Calculated properties

PbSrAsBr (space group Pmm2), same cell size and shape as SrPbAsI by PBE0@PBE → computed lowest direct band-gap energy E_dir 2.329 eV
MoWSe2Te2 (space group P-6m2), -2.25% (0001) biaxial strain, out-of-plane dimension fixed by PBE+D3(BJ) → computed lowest direct band-gap energy E_dir 0.823 eV
ZnCs2Br4 (space group Pnma), +0.5% uniaxial deformation along [010] by DFT (PBE) → computed lowest direct band-gap energy E_dir 3.813 eV
MoWS2Se2 (space group Cm), biaxially strained by +0.75% in the (100) plane by r2SCAN+rVV10 → computed lowest direct band-gap energy E_dir 1.511 eV [measured: MoWS2Se2 (alloy, P63/mmc): optical gap = 1.74 eV (nanostructure, UV-Vis absorbance)]